First-principles data

formula & symmetry & system & method & remark & result & experimental value \\
\hline
iron arsenide sulfide & P2$_1$/c & $\mathrm{Sn_{As}}$, 8.33% Sn & DFT-PBEsol & - & cell length a 5.690 Å; b-axis lattice constant 5.614 Å; unit-cell parameter c 5.707 Å; ⟨d$_{NN}$⟩ (dopant site, 4-fold coordination) 2.490 Å; relative change in volume per atom 1.487 % & - \\
Mg$_2$YLu$_3$ & C2 & - & DFT-PBEsol & - & mean nearest-neighbour (NN) distance of yttrium for a coordination number of 12 3.359 Å; mean nearest-neighbour (NN) distance of lutetium for a coordination number of 12 3.357 Å & - \\
GaB$_3$P$_4$ & P$\bar{4}$3m & - & PET-MAD-S 1.6 (machine-learned potential) & - & bulk elastic modulus 141 GPa & - \\
InAl2P3 & Imm2 & (010) surface, 17.8 Å film & DFT-PBEsol & - & CBM depth below vacuum 4.58 eV & - \\
ordered MnGa$_{0.5}$Al$_{0.5}$ & Pmmm & - & DFT-PBE & - & DOS at the Fermi level 0.508 states/eV per atom; spin polarisation near the Fermi level -35.12 %; Hill shear modulus 76.38 GPa; Young's modulus (Voigt–Reuss–Hill average) 191.9 GPa; maximum local spin moment 2.436 Bohr magnetons & - \\
InGa$_2$N$_3$ & P3m1 & $\mathrm{Mg_{In}}$ (site 1 of 2), 1 in 6 & DFT-PBE & doubtful: it includes the strain energy of another functional's geometry & ΔE$_{sub}$ -0.78 eV & - \\
TiSe & Pnma & - & DFT-PBE & - & cell length a 6.476 Å; b-axis lattice constant 3.471 Å; unit-cell parameter c 6.267 Å & a = 6.462, b = 3.494, c = 6.222 Å (X-ray diffraction, on the paper's own axes) \\
SrCuP & P6$_3$/mmc & - & DFT-r2SCAN & - & cell length a 4.104 Å; unit-cell parameter c 8.525 Å & a = 4.146, c = 8.376 Å (X-ray diffraction) \\
Ru$_2$PtNi (11$\bar{2}$0) & P3m1 & 5.4 Å film & DFT-PBEsol & - & specific surface energy 3.00 J m-2 & - \\
SnSi$_4$C$_2$Ge$_3$ & Cm & $\mathrm{Sb_{Ge}}$ (site 3 of 3), 1 in 9 & DFT (LDA) & - & electronic DOS in a window of about ±0.4 eV centered on the Fermi energy 0.098 states/eV per atom & - \\
Sr2SbVO6 & Fm-3m & - & DFT-PBEsol & - & magnetic moment 0.20 μB per atom & - \\
NaCl-type lithium hydride & - & $\mathrm{Vac_{Li}}^{0}$, 54-atom cell & DFT-r2SCAN & doubtful & total spin magnetic moment of the cell 0.111 Bohr magnetons; maximum local spin moment 0.019 Bohr magnetons & - \\